Calculated properties

A 2D form of Bi2PbSe4 (ε_yy = +3%, other strain components zero, y in-plane and ⊥ shortest lattice vector) was studied in HSE06@PBE, where its computed electronic band gap equals 1.20 eV. Within PBEsol, GaAlIn2N4 in Cm (under biaxial strain of -1% in the (100) plane) is found to have a directionally averaged hole effective mass (harmonic mean) of 0.305 m₀, a ΔE vs. the undeformed cell of 2.734 meV per atom and a mean in-plane stress σ_∥ (positive = tensile) of -3.307 GPa. Experimentally, unstrained Te (crystalline tellurium, P3121) has a highest zone-centre phonon of 142 cm⁻¹ (Raman scattering). Within PBE+D4, trigonal Te in P3_121 (+2% biaxial (0001) strain at constant perpendicular cell length) (remark: without LO-TO splitting) is found to have a maximum zone-center phonon frequency (no LO-TO splitting) of 136 cm⁻¹. Within PBEsol, GaAlInScN4 in Imma (under biaxial strain of +0.8% in the (010) plane) is found to have a volume per atom of 10.5 Å³ per atom.